Simulation summary

Formula & Space group & System & Theory & Remark & Result & expt. \\
\hline
Zn6Ga2AlBN8 & P1 & - & SCAN & doubtful: it includes the strain energy of another functional's geometry & ΔH$_{mix}$ relative to Zn$_3$GaAlN$_4$ (Cc) and Zn$_3$GaBN$_4$ (Cc) 0.032 meV/atom & - \\
alpha-TiCl$_3$ & - & - & r2SCAN+D3(BJ) & doubtful: the run may have ended in a false, metastable or unconverged electronic or spin state & DOS near E$_F$ (about ±0.2 eV) 0.710 states/eV per atom; spin polarisation of the electronic states near the Fermi level 100 % & - \\
TiMoN$_2$ & P$\bar{3}$m1 & (10$\bar{1}$0)-oriented surface, 7.4 Å thick film & LDA & doubtful: it includes the strain energy of another functional's geometry & surface formation energy 2.57 J/m² & - \\
Th$_4$AsP$_3$Te$_4$ & I$\bar{4}$2m & - & r²SCAN & doubtful: the cell and its end members may not have kept one structure & ΔH$_{mix}$ relative to ThAsTe (P4/nmm) and ThPTe (P4/nmm) 2.228 meV/atom & - \\
ordered Sc$_{0.5}$Ga$_{0.5}$N & P3m1 & - & GGA-PBEsol & - & mean clamped-ion dielectric constant 6.500 & - \\
hexagonal TaSi$_2$ & - & - & GGA-PBE & - & mean atomic volume 14.7 Å^3/atom & volume = 14.47 Å³/atom (diffraction) \\
MoP$_2$ & C2/m & (100)-oriented surface, 14.7 Å thick film & GGA-PBEsol & - & ⟨d$_{NN}$⟩ 2.391 Å; separation of the film's two opposite outermost atomic planes 12.98 Å; shortest interatomic distance d$_{min}$ 2.207 Å & - \\
LaSi2TaO8 & I-4m2 & - & GGA-PBE & - & length of lattice vector a 6.932 Å; c-axis lattice parameter 6.031 Å & - \\
Cs2PdHgI5Cl & Fmm2 & - & GGA-PBE & - & formation energy per atom -0.97 eV/atom & - \\
ordered Ga$_{0.5}$Al$_{1.5}$O$_3$ & R3 & neutral vacancy on the Ga sublattice, cell size N$_{atoms}$ = 40 & PBE+D4 & - & computed widest band gap in the vicinity of the Fermi level 4.144 eV; computed gap between the highest occupied and lowest unoccupied levels 0.000 eV & Ga0.5Al1.5O3 (alloy, R-3c): band gap = 7.88 eV (film, XPS energy-loss onset) \\
WO$_3$ & Pm$\bar{3}$m & neutral vacancy on the O sublattice, W-rich limit, 32-atom supercell & GGA-PBEsol & doubtful: it includes the strain energy of another functional's geometry & energy of formation 0.54 eV & - \\
ZrWS$_3$Se & P3m1 & neutral S-on-Se antisite defect, relative to the pure elements, supercell of 24 atoms & PET-MAD-S 1.6 (machine-learned potential) & doubtful: it includes the strain energy of another functional's geometry & energy of formation -0.49 eV & - \\
ordered Hg$_{0.8}$Zn$_{0.2}$S & R3m & (11$\bar{2}$0)-oriented surface, 6.2 Å thick film & r2SCAN+D3(BJ) & - & electron affinity χ 4.61 eV & - \\
PtPd2NiSi4 & Pm & Au substituting for Pd (next to 2 Pd, 2 Pt and 6 Si), 12.5% Au & GGA-PBEsol & - & length of lattice vector a 5.510 Å; lattice parameter b 3.460 Å; c-axis lattice parameter 5.924 Å; ⟨d$_{NN}$⟩ (dopant site, 10-fold coordination) 2.706 Å; relative change in volume per atom 0.949 % & - \\
TaNbCN & Cm & (010)-oriented surface, 9.0 Å thick film & LDA & - & DOS near E$_F$ (about ±0.2 eV) 0.580 states/eV per atom & - \\
LiBr & - & (001) thin film, approximately 14 Å thick, with Na on the outermost Li sites & GGA-PBEsol & - & ⟨d$_{NN}$⟩ 2.700 Å; thickness between the outermost atoms 11.33 Å; substituent–host nearest-neighbor distance in the film 2.707 Å & - \\
BN & P$\bar{6}$m2 & - & LDA & - & effective mass of electrons 0.78 mₑ & - \\
IrPd2 & P-3m1 & Co substituting for Ir, 1 in 9 & GGA-PBE & - & DOS near E$_F$ (about ±0.4 eV) 1.511 states/eV per atom; spin polarisation of the electronic states near the Fermi level -4.74 %; largest on-site spin moment 1.949 μ_B & - \\
Ga12TeS5Se6 & P31m & - & PBE+D3(BJ) & - & effective mass of electrons 0.15 mₑ & - \\
ordered Sc$_{0.6}$In$_{0.4}$N & C2/m & neutral vacancy on the N sublattice (next to 3 In and 3 Sc), relative to the pure elements, supercell of 30 atoms & PW91 & doubtful: it includes the strain energy of another functional's geometry & energy of formation 2.54 eV & - \\
SbI$_4$ & Imma & Ge atom occupying a Sb lattice site, 1/6 substitution & PBE+D3(BJ) & - & DOS near E$_F$ (about ±0.4 eV) 0.680 states/eV per atom & - \\
Ti$_4$PtAl$_7$ & Pmmm & neutral vacancy on the Al sublattice (site 2 of 5), cell size N$_{atoms}$ = 24 & GGA-PBE & - & average outward movement of the atoms coordinating the defect site -0.007 Å; largest displacement magnitude among host-lattice atoms 0.071 Å & - \\
Ta$_2$Mo$_2$O$_{11}$ & R$\bar{3}$m & ultrathin sheet, N = 2 layers & GGA-PBE & - & VBM depth below vacuum 8.64 eV & - \\
Pd & Fm-3m & - & GGA-PBEsol & - & length of lattice vector a 3.875 Å; mass per unit volume 12.15 g/cm3; ⟨d$_{NN}$⟩ 2.740 Å; shortest interatomic distance d$_{min}$ 2.740 Å & a = 3.89 Å (cubic), density = 12 g/cm³ (near STP) \\